Computed values

Task: estimate the LDA result for Al2Ge2Se2S3 (P3m1, no. 156).
Answer: E_f -0.7 eV/atom

Task: estimate the MS2 result for BaSrHf2O6 (P4/mmm, no. 123) (remark: doubtful).
Answer: hole conductivity effective mass (directional harmonic mean) 1.212 m₀

Q: What does PBE give for PbSiO3 (Pm-3m) (+4.5% shear strain between [001] and [110])?
A: The theoretical Eg^dir is 3.237 eV.

Q: What does PBE+D3(BJ) give for GaAl3O6 (R3, no. 146) (uniaxial strain ∥ [0001]: +2%)?
A: The theoretical band gap is 4.7 eV.
In experiments on GaAl3O6 (alloy, R-3c), the band gap is 7.88 eV (film, XPS energy-loss onset).

Q: What does MACE-MPA-0 (machine-learned potential) give for BaSrTi2O6 (Pm, no. 6) (+1.6% (100) biaxial strain)?
A: The total energy per atom referenced to zero strain is 3.443 meV/atom and the average in-plane stress (tensile positive) is 2.105 GPa.

Task: estimate the PBE result for HgBiO2 (P4mm, no. 99).
Answer: density of states within about 0.2 eV of the Fermi energy 1.036 states/eV per atom and average electron speed at the Fermi level 1.371 10⁵ m/s

Q: What does WC give for Zr2MoSnTe8 (P2/m, no. 10)?
A: The density of states within about 0.4 eV of the Fermi energy is 0.547 states/eV per atom, the DOS spin polarization near EF is 11.73 % and the maximum local spin moment is 0.870 Bohr magnetons.

Q: What does r2SCAN give for cubic NbN (under 1.5 GPa pressure)?
A: The cell volume per atom is 11 Å³ per atom.
Experiment gives NbN (Fm-3m) at ambient pressure a volume of 10.52 Å³/atom (diffraction).

Task: estimate the MEAM (force field) result for Pd4Ni3 (R-3m, no. 166) (+3% (0001) biaxial strain).
Answer: total energy per atom referenced to zero strain 21.02 meV/atom and average in-plane stress (tensile positive) 7.773 GPa

Task: estimate the HSE06 result for a sheet of Bi2Se3 (+1% biaxial strain in its plane).
Answer: valence band maximum below the vacuum level 6.5 eV

Task: estimate the PET-OMAD-S (machine-learned potential) result for Cd4SeTe3 (R-3m, no. 166).
Answer: cell volume per atom 26 Å³ per atom

Q: What does PBEsol give for ZnHgS2 (P-4m2, no. 115) (uniaxial strain ∥ [100]: -0.75%)?
A: The unit-cell parameter c is 5.718 Å, the density is 6.220 g/cm³, the average nearest-neighbor distance is 2.382 Å, the shortest S–neighbor distance in the first coordination shell is 2.332 Å, the longest S–neighbour distance in the first coordination sphere is 2.531 Å and the average transverse strain is 0.249 %.

Task: estimate the PET-MAD-S 1.6 (machine-learned potential) result for W6ZnSiSe6 (P-6, no. 174) (uniaxial strain ∥ [0001]: +2.25%, transverse dimensions constant).
Answer: total energy per atom referenced to zero strain 7.208 meV/atom and uniaxial stress σ (positive in tension) 5.179 GPa

Task: estimate the r2SCAN result for In3Ga2AlSb6 (Cm, no. 8).
Answer: hole conductivity effective mass (directional harmonic mean) 0.067 m₀

Q: What does PET-OMAD-S (machine-learned potential) give for rock-salt AgCl?
A: The cell volume per atom is 20 Å³ per atom.
As measured, it has a volume of 21.33 Å³/atom (diffraction).

Q: What does AM05 give for CuBiS2 (R3m, no. 160)?
A: The cell volume per atom is 23 Å³ per atom.
In the lab, CuBiS2 (Pnma) shows a volume of 21.81 Å³/atom (diffraction).